With r²SCAN, we obtain for Nb2PtC (niobium platinum carbide) (#194) a mean atomic volume of 14.3 Å³ per atom. Calculations on Ca2PbIrO6 (P21/c) with r²SCAN yield a mean atomic volume of 12.7 Å³ per atom. With r2SCAN+rVV10, we obtain for Rb2AgIrBr6 (rubidium silver iridium bromide) (#164) a mean atomic volume of 31.1 Å³ per atom. With r²SCAN, we obtain for magnesium tin nitride (#141) a mean atomic volume of 11.2 Å³ per atom. With r²SCAN, we obtain for Ga2ZrTe4 (gallium zirconium telluride) (#164) a mean atomic volume of 32.1 Å³ per atom. Calculations on AgAu3O4 (silver gold oxide) (#12) with vdW-DF3-opt2 yield a mean atomic volume of 15.5 Å³ per atom. With PBE, we obtain for LuNi4P2 (lutetium nickel phosphide) (#136) a mean atomic volume of 12.7 Å³ per atom. Calculations on Sc2Zr3Sb3 (scandium zirconium antimonide) (#193) with r²SCAN yield a mean atomic volume of 22.3 Å³ per atom. With PBE0, we obtain for Mg5B6O14 (P-1) a mean atomic volume of 9.7 Å³ per atom. Calculations on Rh2CoGe (rhodium cobalt germanide) (#139) with PBEsol yield a mean atomic volume of 12.8 Å³ per atom. Calculations on YIr4B4 (yttrium iridium boride) (#137) (spin-unpolarized) with r²SCAN yield a mean atomic volume of 11.9 Å³ per atom. Calculations on copper oxysulfate (#70) with HSE06 yield a mean atomic volume of 11.2 Å³ per atom. In the lab, Cu2O(SO4) (C2/m) shows a volume of 11.94 Å³/atom (diffraction). Calculations on iridarsenite (iridium diarsenide) (#14) with r²SCAN yield a mean atomic volume of 17.6 Å³ per atom. In experiments on IrAs2 (P21/c), the volume is 17.34 Å³/atom (diffraction). With r²SCAN, we obtain for the Os-Ir compound Os4Ir (#160) a mean atomic volume of 14.1 Å³ per atom. With r²SCAN, we obtain for the Y-Mn-Cu-Al compound YMn4Cu4Al4 (#139) a mean atomic volume of 15.0 Å³ per atom. With r²SCAN, we obtain for RbLa3O4Br2 (#123) a mean atomic volume of 23.0 Å³ per atom.